Simulation summary

r2SCAN meta-GGA gives Y7Pd8PtBi8 (R3m) a net magnetic moment of 0.00 μB/atom. r2SCAN+rVV10 gives Sn2Sb2Te5 (P-3m1) a net magnetic moment of 0.00 μB/atom. r2SCAN meta-GGA predicts that Ti5Ni2Zn4 (Pbam) (remark: the magnetic order is undecided) has a net magnetic moment of 0.16 μB/atom. r2SCAN meta-GGA predicts that CaScPt2 (P4/mmm) has a net magnetic moment of 0.00 μB/atom. r2SCAN meta-GGA gives V12Ga3Ge (Pmmm) a net magnetic moment of 0.34 μB/atom. r2SCAN+rVV10 gives NaAsF6 (R-3) a net magnetic moment of 0.00 μB/atom. r2SCAN meta-GGA predicts that Ti4C2O (C2/m) has a net magnetic moment of 0.00 μB/atom. r2SCAN meta-GGA gives Cs2Zn3SnP4 (Ibam) a net magnetic moment of 0.00 μB/atom. HSE06 hybrid DFT predicts that Ba4Sb2O (I4mm) has a net magnetic moment of 0.00 μB/atom. r2SCAN+rVV10 gives Ge5SbTe7 (Cm) a net magnetic moment of 0.00 μB/atom. r2SCAN meta-GGA predicts that CePd2As2 (I4/mmm) (remark: the magnetic order is undecided) has a net magnetic moment of 0.20 μB/atom. Measurements on it find a saturation moment per atom of 0.4 μB (tetragonal ThCr2Si2-type, single crystal, in a saturating field, 2 K, isothermal magnetisation). r2SCANh predicts that ordered Cd0.25Zn0.75Se (P-43m) has a net magnetic moment of 0.00 μB/atom.